Calculated properties

Task: estimate the r2SCAN+U, scaled to measurement result for SrYMgTaO6 in No. 2.
Answer: energy of Mn²⁺'s emission from r2SCAN+U 1.62 eV

Task: estimate the r2SCAN meta-GGA result for a (331)-oriented surface of Fe2PtSi in No. 216.
Answer: surface energy 1.71 J/m2

Task: estimate the r2SCAN+U result for WO2 in No. 4.
Answer: shear modulus 139 GPa and Young's modulus 351 GPa

Task: estimate the HSE06 hybrid DFT result for Cs8Pb7SnO12 in P21/m.
Answer: net moment 0.00 μB/atom

Task: estimate the r2SCAN meta-GGA result for ordered In0.5Al0.5BO3 in No. 5.
Answer: electronic permittivity by r2SCAN 3.28

Task: estimate the HSE06, as a correction to r2SCAN result for a (0001)-oriented surface of Cs6Rb8Si4Te3F24 in No. 166 (remark: from the mean of two faces 0.4 eV apart; about 0.3 eV more on a face of like energy).
Answer: ionisation energy by HSE06 at the most stable face 3.36 eV and electron affinity by HSE06 0.26 eV

Q: What does r2SCAN+rVV10 give for Na8HgTe4 in No. 123?
A: The net moment is 0.00 μB/atom.

Task: estimate the DFT (PBEsol) result for Ti12Al7Si17 in No. 38.
Answer: density 3.98 g/cm³, energy above competing phases 12 meV/atom and states at Fermi level 0.39 per eV per atom

Q: What does G0W0 from r2SCAN give for KNaBaO2 in No. 11?
A: The calculated band gap by G0W0 is 4.70 eV.

Task: estimate the r2SCAN+rVV10 result for KSrSb in No. 216.
Answer: density 3.27 g/cm³, energy above competing phases 81 meV/atom and cohesive energy 2.80 eV/atom

Task: estimate the HSE06 hybrid DFT result for ZnBeSiO4 in No. 146.
Answer: calculated band gap 6.13 eV

Task: estimate the r2SCAN meta-GGA result for KGaS2 in I-42d.
Answer: density 2.85 g/cm³, energy above competing phases 55 meV/atom and cohesive energy 3.59 eV/atom

Q: What does HSE06 hybrid DFT give for Te2O5 in No. 4?
A: The net moment is 0.00 μB/atom.

Q: What does r2SCAN meta-GGA give for Sr3MnGe2O9 in No. 164?
A: The net moment is 0.00 μB/atom.

Task: estimate the r2SCAN meta-GGA result for Mg6Zr21C26 in No. 225.
Answer: net moment 0.00 μB/atom

Q: What does HSE06 hybrid DFT give for RbMg6(BF4)F12 in No. 12?
A: The calculated least direct gap is 8.66 eV.

Task: estimate the r2SCAN+rVV10 result for half-Heusler ZrPtSn.
Answer: calculated least direct gap 1.88 eV

Q: What does r2SCAN meta-GGA give for a neutral vacant oxygen site in Pb2ZrO6 in No. 60 (O-rich conditions)?
A: The defect formation energy is 1.79 eV.

Task: estimate the r2SCAN+rVV10 result for Na18LiSr2Mg19RhBi19 in P1.
Answer: density 5.02 g/cm³, energy above competing phases 49 meV/atom, cohesive energy 2.42 eV/atom and states at Fermi level 0.04 per eV per atom

Task: estimate the DFT (PBEsol) result for a (20-21)-oriented surface of ZrCoSi in No. 189 (non-spin-polarized).
Answer: work function 4.14 eV

Q: What does r2SCAN+U give for CsTiO2 in No. 122?
A: The volume is 19.1 Å³/atom.

Q: What does r2SCAN+rVV10 give for Cd3GeTe4 in No. 121?
A: The energy of formation is -0.29 eV/atom.

Q: What does DFT (PBEsol) give for SrTa4C4 in I4/m?
A: The bulk modulus is 200 GPa.

Task: estimate the r2SCAN+rVV10 result for the (100) surface of BaLaSbO in P4/nmm.
Answer: surface energy 0.76 J/m2

Task: estimate the r2SCAN meta-GGA result for a (131)-oriented surface of LiNi4CoO6 in No. 12 (remark: on (131), next to Co and O).
Answer: barrier to splitting gaseous H2 in r2SCAN 0.3 eV, barrier to splitting adsorbed H2 in r2SCAN 0.44 eV, transition-state energy for splitting H2 in r2SCAN 0.30 eV and energy of H2's fragments side by side in r2SCAN -0.33 eV

Q: What does r2SCAN meta-GGA give for UNi5 in F-43m?
A: The density is 11.71 g/cm³, the energy above competing phases is 6 meV/atom, the cohesive energy is 5.00 eV/atom and the states at Fermi level is 0.60 per eV per atom.
Experimentally, it has a density of 11.31 g/cm³ (face-centered cubic).

Task: estimate the r2SCAN meta-GGA result for a (101)-oriented surface of Zr4TiAgIn2 in No. 140.
Answer: work function 3.80 eV

Q: What does r2SCAN meta-GGA give for MnAs in No. 129?
A: The volume is 21.8 Å³/atom.
Experimentally, MnAs (Pnma) has a volume of 16.73 Å³/atom (diffraction).

Task: estimate the r2SCAN+rVV10 result for Cu2WTe4 in No. 112.
Answer: net moment 0.00 μB/atom

Task: estimate the r2SCAN meta-GGA result for Nb16Co15Ge16 in No. 25.
Answer: net moment 0.00 μB/atom

Q: What does r2SCAN meta-GGA give for MgAs2O5 in No. 2?
A: The shear modulus is 25 GPa and the Young's modulus is 63 GPa.

Task: estimate the HSE06 hybrid DFT result for GeAs2O7 in No. 205.
Answer: calculated band gap 4.31 eV